DFT results

Zr$_2$CS MAX phase in P6$_3$/mmc, +1.2% biaxial strain in the (11-20) plane | r²SCAN | unit-cell edge length a 3.452 Å | unit-cell parameter c 12.35 Å | crystal density 5.957 g/cm³ | average nearest-neighbor distance 2.425 Å | minimum first-shell distance around C 2.328 Å | largest C–ligand distance in the first coordination shell 2.350 Å; vs observed: unstrained Zr2CS (P63/mmc): a = 3.412, c = 12.145 Å (powder XRD), density 6.2 g/cm³
rhombohedral Bi$_2$TeI in R-3m, +1.5% biaxial strain in the (0001) plane, other dimensions held | PBE+D3(BJ) | average nearest-neighbor distance 3.124 Å | minimum first-shell distance around I 3.296 Å | largest I–ligand distance in the first coordination shell 3.296 Å